Computed values

When the (11-20) surface of Ga2AlP2Sb (space group P3m1) (6.1 Å film) is calculated with GGA-PBE, the theoretical E_g^dir is 0.344 eV.

When a (112̄0)-cut slab of MgTe (roughly 9 Å in thickness, outermost Te sites occupied by S) is calculated with HSE, the theoretical E_g^dir is 3.584 eV.

We ran DFT-LDA on the (100) facet of Ga₃PAsSb (space group Imm2, #44) (t_film = 4.0 Å) and found that its theoretical E_g^dir is 0.823 eV.

When the (100) surface of Ag2HgSiTe4 (space group I-42m) (9.4 Å film) is calculated with HSEsol, the theoretical E_g^dir is 1.090 eV.

When a sheet of orthorhombic GeS (space group Pnma) (4 layers) is calculated with GGA-PBE, the theoretical E_g^dir is 1.345 eV. Experiment gives bulk GeS (Pnma) a smallest direct gap of 1.59 eV (single crystal, 295 K, photoreflectance).

When BaH2 (space group Pnma) is calculated with PBE0, the theoretical E_g^dir is 5.133 eV.

We ran HSE on 3R graphite (C) (remark: doubtful: the gap is so narrow that the bands may be crossed or inverted) and found that its theoretical E_g^dir is 0.064 eV. In the lab, C (diamond, Fd-3m) shows a smallest direct gap of 7.3 eV (298 K).

When the (010) facet of SnSiO₄ (space group Cmmm, #65) (t_film = 6.4 Å) is calculated with HSE06@PBE, the theoretical E_g^dir is 3.373 eV.

When the (112̄0) facet of Cu₂InAlO₄ (space group P3̄m1, #164) (t_film = 6.2 Å) is calculated with GGA-PBE, the theoretical E_g^dir is 0.493 eV.

We ran HSE06@PBE on the (001) facet of α-cristobalite GeO₂ (space group P4₁2₁2, #92) (t_film = 10.8 Å) and found that its theoretical E_g^dir is 4.138 eV. Measurements on bulk GeO2 (rutile, P42/mnm) find an optical gap of 5.35 eV (direct-allowed transition).

We ran HSEsol on the (100) facet of Zn₅S₄Te (space group I4̄m2, #119) (t_film = 7.8 Å) (remark: doubtful: the cells may differ in a second way, such as a distortion that only some of them made, so their differences needn't come from the stated change) and found that its theoretical E_g^dir is 2.365 eV.

When BiTeCl (space group P6₃mc, #186) is calculated with HSE, the theoretical E_g^dir is 1.740 eV. Experiment gives BiTeCl (P63mc) a band gap of 0.7 eV (polar hexagonal layered, optical spectroscopy).

We ran GGA-PBEsol on the (010) surface of InGa2As3 (space group Cmc21) (10.6 Å film) and found that its theoretical E_g^dir is 0.822 eV.

When ThTe₂I₂ (space group C2/m, #12) is calculated with rVV10, the theoretical E_g^dir is 0.594 eV.

We ran HSE06@PBE on HfPtS₄ (space group P2/m, #10) (remark: doubtful: the cell's symmetry or starting geometry may have kept it from a lower structure) and found that its theoretical E_g^dir is 1.807 eV.

When the (100) surface of gamma-P3N5 (space group Imm2) (5.2 Å film) is calculated with HSE, the theoretical E_g^dir is 0.436 eV.